{"formula": "tetragonal Cs3TlSn2Cl12", "sg": "P-4m2", "xc": "r²SCAN+rVV10", "volume [Å³ per atom]": 29.3}
{"formula": "FeB-type YPt", "sg": "Pnma", "case": "(100) surface plane, 10.4 Å thick film", "xc": "PBEsol", "density of states within about 0.2 eV of the Fermi level [states/eV per atom]": 0.660}
{"formula": "orthorhombic CoNiGe2", "sg": "Pmc21", "case": "(010) surface plane, 6.0 Å thick film", "xc": "LDA", "work function [eV]": 4.44}
{"formula": "trigonal K2PtC2", "sg": "P-3m1", "case": "(11-20) surface plane, 7.6 Å thick film", "xc": "r2SCAN", "mean distance to the nearest neighbour [Å]": 2.029, "distance between the film's outermost nuclei [Å]": 5.045, "shortest distance between two atoms [Å]": 1.262}
{"formula": "beta-GaSe", "sg": "P63/mmc", "xc": "r²SCAN+D3(BJ)", "computed widest gap near the Fermi level [eV]": 1.395, "computed gap between filled and empty levels [eV]": 1.395, "measured": "band gap 2.0 eV"}
{"formula": "orthorhombic PtNiGeSi", "sg": "Pmm2", "xc": "PBE", "density of states within about 0.2 eV of the Fermi level [states/eV per atom]": 0.228, "mean Fermi velocity [10⁵ m/s]": 6.517}
{"formula": "hexagonal silver arsenide (Ag3As)", "sg": "P63/mmc", "case": "neutral native As interstitial, periodic cell with 24 atoms", "xc": "PBE", "density of states within about 0.4 eV of the Fermi level [states/eV per atom]": 0.323}
{"formula": "tetragonal WMoN", "sg": "I41md", "case": "(110) surface plane, 6.0 Å thick film", "xc": "r2SCAN", "density of states within about 0.2 eV of the Fermi level [states/eV per atom]": 0.740}
{"formula": "tetragonal CdGa2GeN4", "sg": "I-4", "case": "Hg replacing Cd, 1-in-4 doping, with +1.5% equibiaxial strain parallel to (001)", "xc": "r2SCAN", "remark": "doubtful: it includes the strain energy of another functional's geometry", "substitution energy [eV]": 1.53}
{"formula": "cubic vanadium (V)", "sg": "Im-3m", "case": "Ta on a lattice site, site fraction 1/32", "xc": "PBE", "density of states within about 0.4 eV of the Fermi level [states/eV per atom]": 1.617}
{"formula": "orthorhombic ordered Zr0.5Ti0.5Si", "sg": "Pmn21", "case": "(100) surface plane, 5.6 Å thick film", "xc": "LDA", "density of states within about 0.2 eV of the Fermi level [states/eV per atom]": 0.569}
{"formula": "orthorhombic PdNiGe2", "sg": "Pmn21", "case": "(100) surface plane, 7.1 Å thick film", "xc": "PBE", "mean distance to the nearest neighbour [Å]": 2.393, "distance between the film's outermost nuclei [Å]": 5.307, "shortest distance between two atoms [Å]": 2.315}
{"formula": "Ga2GeSiO7", "sg": "Cm", "case": "(010) surface, 12.2 Å film", "xc": "r²SCAN+D3(BJ)", "electron affinity [eV]": 4.63}
{"formula": "Al2GeSiO7", "sg": "Cm", "case": "(010) surface, 7.8 Å film", "xc": "HSE06@PBE", "ionization potential [eV]": 8.77}
{"formula": "Ga5P4As", "sg": "R3m", "case": "(11-20) surface, 7.8 Å film", "xc": "PBEsol", "surface energy [J/m²]": 0.82}
{"formula": "monoclinic Hf3S4Se2", "sg": "C2/m", "xc": "r²SCAN+D3(BJ)", "hole mass (harmonic mean over directions) [m_e]": 0.311}